Cu7Ge (space group Fm-3m, No. 225), applied [110]–[001] shear of +1.5%
functional: MS2
average DOS within approximately ±0.2 eV of the Fermi level: 0.272 states/eV per atom
strain-induced change in total energy: 0.783 meV/atom
shear stress: 1.360 GPa

MgPd2Au (space group C2/m)
functional: DFT-PBEsol
average DOS within approximately ±0.4 eV of the Fermi level: 0.596 states/eV per atom
highest zone-center phonon frequency of the computed cell: 255.3 cm⁻¹

KBe2BO3F2 (space group R32, No. 155), (10-10) biaxial strain, ε∥ = -2.25%, ε⊥ = 0
functional: MN12-SX
calculated E_gap: 7.88 eV
experiment: unstrained KBe2BO3F2 (R32): optical gap 8.45 eV (UV absorption edge)

BaCuGa3 (space group I4mm, No. 107), fixed BaCuSn3 cell
functional: optPBE-vdW
average DOS within approximately ±0.2 eV of the Fermi level: 0.584 states/eV per atom

HfPtS4 (space group C2/m, No. 12)
functional: rVV10
average volume per atom: 21.1 Å^3/atom

2H-ZnS, applied [1-100]–[0001] shear of +6.75%
functional: DFT (LDA)
frequency of the lowest Γ-point optical mode (negative values denote imaginary frequencies): 70.91 cm⁻¹

ScZr2MgN (space group P4/mmm, No. 123)
functional: HISS
remark: without LO-TO splitting
maximum zone-center phonon frequency (no LO-TO splitting): 537 cm⁻¹

Li2TlAsI6 (space group R-3, No. 148), +1% uniaxial strain parallel to [0001]
functional: DD-r2SCANH
calculated direct gap Eg,dir: 3.079 eV

Na2MnSnCl6 (space group R3)
functional: DFT-PBEsol
remark: without LO-TO splitting
maximum zone-center phonon frequency (no LO-TO splitting): 246 cm⁻¹

Sn2GeSi9 (space group P3m1, No. 156)
functional: DFT-PBEsol
average volume per atom: 22.3 Å^3/atom

LiAgMoO4 (space group I-4, No. 82)
functional: DFT-r2SCAN
calculated direct gap Eg,dir: 3.449 eV

YSc5WO12 (space group P1)
functional: DFT-HSE06
formation enthalpy: -3.43 eV per atom

gray Se
functional: r2SCAN+D3(BJ)
remark: doubtful: two programs disagree under rev-vdW-DF2
κ_lat ⊥ c at 300 K: 0.806 W/m-K
experiment: thermal conductivity 1.31 W/(m K) (gray, in the basal plane, 300 K)

WVN (space group P3m1, No. 156)
functional: DFT (LDA)
formation enthalpy: -0.86 eV per atom

VRuCoPt (space group P-1, No. 2)
functional: HSEsol
average DOS within approximately ±0.4 eV of the Fermi level: 0.381 states/eV per atom

Na2ZnSiS4 (space group I-4, No. 82), fixed Na2ZnSiSe4 cell
functional: DFT-HSE06
calculated direct gap Eg,dir: 3.846 eV

TiAs (space group P-6m2, No. 187)
functional: DFT-PBEsol
average volume per atom: 17.0 Å^3/atom

KSbSe2 (space group C2/c, No. 15)
functional: DFT-r2SCAN
direction-averaged hole mass mh (harmonic mean): 1.127 m_0

Na2CdSnSe4 (space group I-4, No. 82)
functional: TASK
calculated direct gap Eg,dir: 2.789 eV

orthorhombic Cu2GeSe3 (space group Imm2), +1% biaxial strain in the (010) plane, other dimensions held
functional: HSE12s
remark: doubtful
calculated E_gap: 0.28 eV
experiment: unstrained Cu2GeSe3 (Imm2): band gap 0.8 eV (thermal gap)

LiSeO3F (space group C2/m, No. 12)
functional: r2SCAN+D3(BJ)
remark: doubtful
direction-averaged hole mass mh (harmonic mean): 6.388 m_0

Ca6AgAuAl4 (space group I4/mmm, No. 139)
functional: HSEsol
calculated E_gap: 0.00 eV

NiAs-type NbS, +2% uniaxial strain parallel to [1-100]
functional: DFT-r2SCAN
lattice parameter along the a axis: 3.341 Å
lattice parameter c: 6.601 Å
D_calc: 6.599 g/cc
mean nearest-neighbor separation: 2.526 Å
shortest S nearest-neighbour distance: 2.526 Å
maximum first-shell bond length around sulfur: 2.532 Å
experiment: unstrained NbS (NiAs type, P63/mmc): a = 3.32, c = 6.46 Å

Ru2Co2Ni (space group P2/m, No. 10)
functional: rev-vdW-DF2
average DOS within approximately ±0.2 eV of the Fermi level: 1.332 states/eV per atom
near-EF spin polarization: -28.88 %
maximum atom-resolved spin moment: 1.708 μB